Calculated properties

Q: What does isotropic Eliashberg theory in PBEsol give for NaSrBe2Ge2 in P63/mmc, hexagonal?
A: The isotropic Eliashberg T_c is 1.1 K.

Q: What does isotropic Eliashberg theory in PBEsol give for TcCoAlSi in F-43m, cubic?
A: The isotropic Eliashberg T_c is 0.0 K.

Q: What does isotropic Eliashberg theory in r2SCAN give for YPdIn in P-62m, hexagonal?
A: The isotropic Eliashberg T_c is 3.9 K.

Task: estimate the isotropic Eliashberg theory in PBEsol result for RaBa in Pm-3m.
Answer: isotropic Eliashberg T_c 0.0 K

Task: estimate the isotropic Eliashberg theory in r2SCAN result for Sr2Ir5B4 in Fmmm, orthorhombic.
Answer: isotropic Eliashberg T_c 6.7 K

Q: What does isotropic Eliashberg theory in PBEsol give for Ca3Ni4In4 in I-43m, cubic?
A: The isotropic Eliashberg T_c is 0.0 K.

Q: What does isotropic Eliashberg theory in PBEsol give for Ti2TaN in R-3m, rhombohedral?
A: The isotropic Eliashberg T_c is 1.0 K.

Q: What does isotropic Eliashberg theory in PBEsol give for LuRuH in P4/mmm, tetragonal?
A: The isotropic Eliashberg T_c is 0.0 K.

Task: estimate the isotropic Eliashberg theory in PBEsol result for BaAu2 in P6/mmm, hexagonal.
Answer: isotropic Eliashberg T_c 0.0 K

Q: What does isotropic Eliashberg theory in PBEsol give for RaSr2Ca in P4/mmm, tetragonal?
A: The isotropic Eliashberg T_c is 0.0 K.

Q: What does isotropic Eliashberg theory in PBEsol give for CsCl-type ScRu?
A: The isotropic Eliashberg T_c is 0.4 K.

In experiments on MoIr (Pmma), the superconducting temperature is 8.8 K (atomically ordered).
Q: What does isotropic Eliashberg theory in PBEsol give for B19 MoIr in Pmma, orthorhombic?
A: The isotropic Eliashberg T_c is 1.0 K.

Task: estimate the isotropic Eliashberg theory in r2SCAN result for ZrAlSi in Cmcm, orthorhombic.
Answer: isotropic Eliashberg T_c 0.8 K

Measurements on Nb2CS2 (Tm2S2C type) find a superconducting temperature of 7.6 K.
Q: What does isotropic Eliashberg theory in PBEsol give for 1T-Nb2CS2 in P-3m1?
A: The isotropic Eliashberg T_c is 1.1 K.

Q: What does isotropic Eliashberg theory in PBEsol give for TiAl in Cmcm, orthorhombic?
A: The isotropic Eliashberg T_c is 2.4 K.

Task: estimate the isotropic Eliashberg theory in PBEsol result for CaLaSi4 in P6/mmm, hexagonal.
Answer: isotropic Eliashberg T_c 3.5 K

Q: What does isotropic Eliashberg theory in PBEsol give for Lu2RuTl in P4/mmm, tetragonal?
A: The isotropic Eliashberg T_c is 0.0 K.

Task: estimate the isotropic Eliashberg theory in PBEsol result for HfP in Fm-3m, cubic.
Answer: isotropic Eliashberg T_c 3.2 K

Q: What does isotropic Eliashberg theory in PBEsol give for CaIr3BeB in P-6m2, hexagonal?
A: The isotropic Eliashberg T_c is 0.2 K.

Q: What does isotropic Eliashberg theory in PBEsol give for LiCuAs in F-43m, cubic?
A: The isotropic Eliashberg T_c is 0.3 K.

Task: estimate the isotropic Eliashberg theory in PBEsol result for LiTc3Pd2 in P-6m2, hexagonal.
Answer: isotropic Eliashberg T_c 9.4 K

Measurements on BaHg (Pm-3m) find a superconducting temperature of 2.32 K (CsCl type).
Task: estimate the isotropic Eliashberg theory in PBEsol result for BaHg in Pm-3m, cubic.
Answer: isotropic Eliashberg T_c 0.3 K

In the lab, SnAs (Fm-3m) shows a superconducting temperature of 3.65 K.
Q: What does isotropic Eliashberg theory in r2SCAN give for SnAs in I4mm, tetragonal?
A: The isotropic Eliashberg T_c is 0.2 K.

Q: What does isotropic Eliashberg theory in PBEsol give for YRhP in P63/mmc, hexagonal?
A: The isotropic Eliashberg T_c is 7.8 K.

Task: estimate the isotropic Eliashberg theory in PBEsol result for LiAuGe in F-43m, cubic.
Answer: isotropic Eliashberg T_c 2.1 K

Q: What does isotropic Eliashberg theory in PBEsol give for Ba3SrSn3Si in Amm2?
A: The isotropic Eliashberg T_c is 0.0 K.

Task: estimate the isotropic Eliashberg theory in r2SCAN result for ErNb3C4 in R-3m, rhombohedral.
Answer: isotropic Eliashberg T_c 21.1 K

Task: estimate the isotropic Eliashberg theory in PBEsol result for Pd3Cd in I4/mmm, tetragonal.
Answer: isotropic Eliashberg T_c 0.0 K

Task: estimate the isotropic Eliashberg theory in PBEsol result for Li2PdPb in F-43m, cubic.
Answer: isotropic Eliashberg T_c 0.4 K

Task: estimate the isotropic Eliashberg theory in PBEsol result for Li2AgIn in F-43m, cubic.
Answer: isotropic Eliashberg T_c 0.1 K

When LuPd2Sn (Fm-3m) is measured, the superconducting temperature is 3.05 K (by transport measurements).
Q: What does isotropic Eliashberg theory in PBEsol give for LuPd2Sn in Fm-3m, cubic?
A: The isotropic Eliashberg T_c is 2.3 K.

Task: estimate the isotropic Eliashberg theory in PBEsol result for LiScZrRu in F-43m.
Answer: isotropic Eliashberg T_c 0.4 K